DFT results

formula	space group	system	experimental value	method	volume [Å³/atom]
TiRuAl	Cmcm	-	-	MACE-MPA-0 (machine-learned potential)	15.3
Sr2Sb2O7	Imma	-0.8% biaxial strain in the (001) plane	-	GGA-PBEsol	13.5
magnesium monoxide	Fm-3m	-2% uniaxial deformation along [001]	unstrained MgO (Fm-3m): volume = 9.35 Å³/atom (300 K, diffraction)	r²SCAN	9.1
GaIn2BP4	Pmm2	-	-	PET-OMAD-S (machine-learned potential)	20.0
AlBN2	P-4m2	-	-	rVV10	8.2
ordered Cs0.5K0.25Rb0.25CaSb	I4mm	-1.5% uniaxial deformation along [100]	-	GGA-PBEsol	40.1
MnP-type ZrTe	Pnma	-	volume = 24.20 Å³/atom (293 K, diffraction)	HSE	24.2
CdNi2Sr	R-3m	-	-	TM	21.0